Simulation summary

crystal; space group; system; functional; remark; result; lab value
TiMn2 Laves phase; -; ε_[1-100] = -1.5%, uniaxial; PET-OMAD-S (machine-learned potential); -; volume 12.1 Å³/atom; unstrained TiMn2 (P63/mmc): volume 13.27 Å³/atom (diffraction)
tungsten tin sulfide WSnS4; P-6m2; -; DFT-r2SCAN; doubtful: the gap is so narrow that the bands may be crossed or inverted; calculated smallest direct gap 1.335 eV; -
rock-salt ScS; Fm-3m; -; PET-OMat-S (machine-learned potential); -; formation energy -1.87 eV/atom; formation enthalpy -413 kJ/mol (powder, 298 K, mass-loss Knudsen effusion)
Ba2HfRuO6; P4/mmm; +1.6% biaxial strain in the (001) plane; DFT-PBEsol; "not the ground state; doubtful"; energy relative to the unstrained cell 7.560 meV/atom; -
K-Cd-Bi compound KCdBi; P4/nmm; -; DFT-r2SCAN; -; volume 34.0 Å³/atom; -
PtMn; P4/mmm; -; DFT-PBE; doubtful: the run may have ended in a false, metastable or unconverged electronic or spin state; volume 14.6 Å³/atom; volume 14.66 Å³/atom (diffraction)
Ti-Mo compound TiMo; Cmmm; -; DFT-PBE; -; volume 16.0 Å³/atom; -
AgSbTe2; P4/mmm; -; DFT-r2SCAN; doubtful; "density of states within about 0.2 eV of the Fermi level 0.361 states/eV per atom; mean Fermi velocity 5.221 10⁵ m/s"; -